Simulation summary

formula & space group & system & method & result & experiment \\
\hline
rhombohedral Hg₂Mg₃S₄Se & R3m, rhombohedral & - & HSE12 & calculated E_g^dir 1.807 eV & - \\
TlF & - & sheet & DFT-PBEsol & ionization potential (IP) 5.77 eV & - \\
cubic SrPtSn intermetallic & P2₁3, cubic & - & DFT-r2SCAN & calculated density 7.801 g/cm³; average nearest-neighbor distance ⟨d_NN⟩ 2.811 angstrom; lattice constant a 6.992 angstrom; average distance from the Sn site to its 3 nearest neighbors 2.578 angstrom & - \\
trigonal IrAg₂CuAl₄ intermetallic & P3m1, trigonal & - & r2SCAN-L & density of states within about 0.2 eV of the Fermi energy 0.226 states/eV per atom & - \\
trigonal In₂B₂P₃As & P3m1, trigonal & - & rev-vdW-DF2 & formation energy 0.05 eV atom⁻¹ & - \\
monoclinic barium strontium tin selenide BaSrSn₂Se₄ & P2/m, monoclinic & - & DFT (LDA) & conduction-band effective mass 0.20 mₑ & - \\
tetragonal MnPd₉Au₂ intermetallic & P4/mmm, tetragonal & - & PET-OMat-S (machine-learned potential) & mean atomic volume 15.6 A^3/atom & - \\
rhombohedral gadolinium indium sulfide GdInS₂ & R3̄m, rhombohedral & - & DFT-r2SCAN & incompressibility 46 GPa & - \\
L10 TiAl & - & +1.5% uniaxial strain along [110] & DFT-r2SCAN & lowest optical phonon frequency at Γ (imaginary shown as negative) 272.9 1/cm & - \\
MnMo7 & P4/mmm & - & PET-OMat-S (machine-learned potential) & mean atomic volume 15.2 A^3/atom & - \\
tetragonal yttrium palladium zinc silicide Y₂Pd₃ZnSi₄ & P4̄m2, tetragonal & - & DFT-HSE06 & formation energy -0.91 eV atom⁻¹ & - \\
tetragonal MnFeCoNi intermetallic & I4̄m2, tetragonal & - & DFT (LDA) & total magnetic moment per atom 0.83 μ_B/atom & MnFeCoNi (fcc, Fm-3m): saturation moment per atom = 0.19 μB (as-cast, not at 0 K) \\
trigonal Fe₂Pt intermetallic & P3̄m1, trigonal & - & DFT-PBEsol & density of states within about 0.2 eV of the Fermi energy 1.226 states/eV per atom; spin polarization near the Fermi level -75.98 %; largest atomic spin magnetic moment 2.806 μB & - \\
trigonal tin zirconium vanadium sulfide SnZrVS₆ & P3m1, trigonal & - & rev-vdW-DF2 & calculated E_g 0.00 eV & - \\
cubic VCo₂ intermetallic & Fd3̄m, cubic & - & MACE-MPA-0 (machine-learned potential) & polycrystalline longitudinal sound velocity 5.955 km/s; transverse elastic wave velocity in the polycrystal 3.287 km/s; θ_D^el 480.6 K & - \\
monoclinic yttrium copper silver selenide Y₂CuAgSe₄ & Pm, monoclinic & - & DFT-HSE06 & mean atomic volume 24.9 A^3/atom & - \\
tetragonal lead hafnium niobium oxide Pb₂HfNbO₆ & P4/mmm, tetragonal & - & DFT-PBEsol & mean atomic volume 13.6 A^3/atom & - \\
tetragonal bismuth ruthenium iron oxide Bi₂RuFeO₆ & P4/mmm, tetragonal & at 20 GPa & PBEsol+SOC & total magnetic moment per atom 0.50 μ_B/atom & - \\
monoclinic MoPtSe₃Te & Cm, monoclinic & - & rev-vdW-DF2 & formation energy -0.25 eV atom⁻¹ & - \\
monoclinic zirconium niobium germanide Zr₂Nb₂Ge₃ & C2/m, monoclinic & +2.25% biaxial strain in the (001) plane & DFT-r2SCAN & lattice constant a 10.90 angstrom; b 3.761 angstrom; lattice parameter c 7.091 angstrom; calculated density 7.297 g/cm³; average nearest-neighbor distance ⟨d_NN⟩ 2.699 angstrom; minimum first-shell coordination distance d_min of Ge 2.642 angstrom & - \\
orthorhombic ordered Sn₀.₅Ge₀.₅ & Pmma, orthorhombic & - & DFT-PBEsol & mean atomic volume 28.5 A^3/atom & - \\
Mo3Pd2 & I4/mmm & - & PET-OMAD-S (machine-learned potential) & elastic constant C44 15.25 GPa; ν (Hill average) 0.430; polycrystalline longitudinal sound velocity 5.138 km/s; transverse elastic wave velocity in the polycrystal 1.800 km/s; θ_D^el 248.0 K & - \\
tetragonal Ga₂Se₂Te & I4₁md, tetragonal & +0.75% biaxial strain in the (001) plane & DFT-r2SCAN & mean atomic volume 29.4 A^3/atom & unstrained Ga2Se2Te (I41md): volume = 28.26 Å³/atom (diffraction) \\
γ-CuI & F4̄3m, cubic & - & DFT-PBEsol & arithmetic mean of the Voigt and Reuss shear moduli 15.76 GPa; VRH-averaged elastic modulus E 42.65 GPa; elastic constant C11 60.61 GPa; elastic constant C12 42.36 GPa; elastic constant C44 22.71 GPa & C11 = 45.1 GPa (sphalerite), C12 = 30.7 GPa (sphalerite), C44 = 18.2 GPa (sphalerite) \\